r2SCAN run on elpasolite-type Cs₂AgInF₆, F-site O, 16.7% O doping finished: average distance from the dopant site to its nearest neighbor = 2.013 angstrom, relative variation of the volume per atom = -5.084 %
PBE run on NiCoAl in F4̄3m finished: magnetization M = 0.37 μ_B/atom
HSE06@PBE run on SnSi2O6 in C2/c, (001) surface, 10.2 Å film finished: valence band maximum below the vacuum level = 8.66 eV
PET-MAD-S 1.6 (machine-learned potential) run on hexagonal Ti₃Sn, (0001)-oriented surface, slab thickness = 9.4 Å finished: surface energy γ = 1.69 J/m^2
PBE run on B2 TiRu in Pm3̄m finished: unit-cell edge length a = 3.081 angstrom [measured: a = 3.06 Å (CsCl type)]
r2SCAN+D3(BJ) run on ZrSn3S8 in P2/m, sheet, 1 layer finished: formation energy from the elements = -0.80 eV atom⁻¹
LDA run on NaNCO in R3m finished: V/N = 12.9 Å3/atom [measured: volume 13.93 Å³/atom (diffraction)]
PBEsol run on Hf2MoWO10 in Cm (remark: doubtful: the cell and its end members may not have kept one structure) finished: ΔH_mix relative to HfWO₅ (Pm) and HfMoO₅ (Pm) = 1.075 meV/atom